Calculated properties

| compound | symmetry | functional | result | expt. |
|---|---|---|---|---|
| Ba3ZnSe4 | R-3c | DFT-r2SCAN | directionally averaged hole effective mass (harmonic mean) 0.585 m0 | - |
| Mg2Ga | P-62m | DFT-PBEsol | average volume per atom 19.6 Å³/atom | Mg2Ga (P-62c): volume 20.15 Å³/atom (diffraction) |